DFT results

DFT-HSE06 predicts that ThO2 [Fm-3m] has a volume of 14.5 Å³ per atom. In the lab, it shows a volume of 14.57 Å³/atom (diffraction).
SCAN gives body-centered cubic Ba a longitudinal speed of sound of 2.12 km/s, a transverse speed of sound of 1.27 km/s and a Debye temperature of 101 K. Experiment gives it a longitudinal speed of sound of 2.16 km/s, a transverse speed of sound of 1160 m/s (W type (bcc)) and a Debye temperature of 110 K (approximate value).
rVV10 gives MgAl2O4 spinel [Fd-3m] a bulk modulus of 181 GPa. As measured, it has a bulk modulus of 194 GPa (spinel, high-pressure structure study).
BLYP predicts that rock-salt YbP has an elastic constant C33 of 137 GPa, an elastic constant C44 of 25.0 GPa and an elastic constant C66 of 25.0 GPa. When it is measured, the C44 is 62 GPa (NaCl structure, single crystal, Brillouin scattering).
BLYP gives cubic ZrO2 a lattice constant a of 5.165 Å. As measured, it has a = 5.08 Å (fluorite).
BLYP gives rock-salt KCl [Fm-3m] a lattice constant a of 6.469 Å. Experiment gives it a = 6.293 Å (sylvite).
BEEF-vdW predicts that OsAl2 [I4/mmm] has a lattice constant a of 3.183 Å and a lattice constant c of 8.342 Å. Experimentally, OsAl2 (I4/mmm) has a = 3.162, c = 8.302 Å.
r2SCAN, corrected for spin-orbit coupling gives PtAs2 [Pa-3] a calculated least direct gap of 1.05 eV.
RPBE gives USi3 [Pm-3m] a volume of 16.5 Å³ per atom. When USi3 (Pm-3m) is measured, the volume is 16.44 Å³/atom (diffraction).
B3LYP predicts that KB6 [Pm-3m] has a calculated band gap of 0.00 eV.
r2SCAN+rVV10 gives orthorhombic BaCO3 [Pnma] a volume of 14.9 Å³ per atom. Measurements on it find a volume of 15.22 Å³/atom (diffraction).
DFT-PBEsol gives Pb3BiV3O12 [Cc] a lattice constant a of 10.746 Å, a lattice constant b of 15.194 Å, a lattice constant c of 9.302 Å and a cell angle β of 125.29 degrees.